{"formula": "rock-salt CaSe", "sg": "Fm-3m", "xc": "SCAN", "formation energy from the elements [eV/atom]": -2.28, "experiment": "formation enthalpy -368.2 kJ/mol, or -1.908 eV/atom (B1, 298.15 K)"}
{"formula": "LiCuVO₄", "sg": "Imma", "xc": "HSE06", "atomic volume [A^3/atom]": 10.3, "experiment": "volume 10.26 Å³/atom (diffraction)"}